r2SCAN+rVV10 shifted to the HSE06 gap gives the lithium silver tin chloride LiAgSnCl<sub>4</sub> in Imma a threshold energy for direct absorption of 1 per micrometer of 4.12 eV, a calculated absorption threshold measured from the band-gap energy of 0.31 eV, a threshold energy for direct absorption of 10 per micrometer of 4.26 eV, an α at 589 nm (direct transitions only) of 0.00 per μm and a photovoltaic efficiency limit of a 0.5 μm film from direct optical transitions of 0.0 %. r2SCAN+U predicts that vanadium monoxide (VO) in Pmmn has an average electron effective mass of 0.74 m0. hybrid DFT (HSE06) gives FrICl6 in R-3m a calculated min. direct gap of 2.91 eV, a calculated band-gap energy (incl. SOC) of 2.43 eV and a calculated smallest direct gap including spin–orbit coupling (SOC) of 2.43 eV. DFT (r2SCAN) predicts that the barium strontium gallium germanide BaSr<sub>2</sub>Ga<sub>2</sub>Ge<sub>2</sub> in Immm has a 400–700 nm absorption cross section per volume of a sphere in water in the small-particle limit of 12 μm²/μm³ and a 700–1350 nm absorption cross section per volume of a sphere in water in the small-particle limit of 4.2 μm²/μm³. DFT (r2SCAN) predicts that Mg2In6Sn in P-1 has a bulk modulus K of 44 GPa. DFT (r2SCAN) gives Sc2RhAl in P4/mmm an average Bader charge of Sc of 1.47 e, an average Bader charge of Rh of -1.85 e and an average Bader charge of Al of -1.08 e. r2SCAN+rVV10 shifted to the HSE06 gap predicts that CsKSiOS<sub>2</sub> in P-1 has a threshold energy for direct absorption of 1 per micrometer of 4.89 eV, a calculated absorption threshold measured from the band-gap energy of 0.38 eV, a threshold energy for direct absorption of 10 per micrometer of 5.33 eV, an α at 589 nm (direct transitions only) of 0.00 per μm and a photovoltaic efficiency limit of a 0.5 μm film from direct optical transitions of 0.0 %. DFT (r2SCAN) gives La<sub>2</sub>PtGa<sub>3</sub> intermetallic in Fmmm a shortest Ga–Ga distance of 2.49 Å, a Pt–Ga nearest-neighbor distance of 2.55 Å and a La–Pt nearest-neighbor distance of 3.20 Å. DFT (r2SCAN) predicts that ruthenium-99 Mössbauer spectra of HfTaRu<sub>2</sub> intermetallic in P4/mmm has a Ru IS vs. Ru metal of -0.06 mm/s, an e²qQ for Ru of 0.06 mm/s, a Ru-site V<sub>zz</sub> of 0.75 ×10²¹ V/m² and a η<sub>Q</sub>(Ru) of 0.00. r2SCAN+U predicts that the francium chromium fluoride FrCrF<sub>4</sub> in P-62m has an average Bader charge of Fr of 0.95 e, an average Bader charge of Cr of 2.07 e and an average Bader charge of F of -0.76 e. DFT (r2SCAN) gives BaSr<sub>2</sub>Al<sub>4</sub> intermetallic in Immm an average Bader charge of Ba of 1.20 e, an average Bader charge of Sr of 1.31 e and an average Bader charge of Al of -0.95 e. r2SCAN+rVV10 predicts that La3AgO in Pnma has a density of electronic states at ε<sub>F</sub> of 0.67 per eV per atom. DFT (r2SCAN) gives SrCu4S3 in Cmcm a calculated min. direct gap of 0.47 eV. DFT (r2SCAN) predicts that Ca<sub>3</sub>YPt<sub>8</sub> intermetallic in R3m has an unscreened Drude plasma energy of 4.55 eV, a LSPR quality factor −ε′/ε″ (λ = 633 nm) of 0.11, a solar-weighted absorptance of an optically thick sample of 38 %, a fraction of daylight transmitted by a 10-nm-thick film of 25 %, a bandwidth of hyperbolic dispersion of 0.00 eV and a ⟨ε<sub>2</sub>^inter⟩ (800–2500 nm) of 33. r2SCAN+rVV10 gives C<sub>14</sub>H<sub>18</sub> in P2<sub>1</sub>/c a volume of 8.0 Å³/atom. Measurements on C14H18 (P21/c) find a volume of 8.65 Å³/atom (diffraction). DFT (r2SCAN) gives TiTaCo<sub>2</sub> intermetallic in Fm-3m an imaginary dielectric function ε<sub>2</sub> (interband only) at 3 eV of 23 and an imaginary dielectric function ε<sub>2</sub> (interband only) at 5 eV of 13.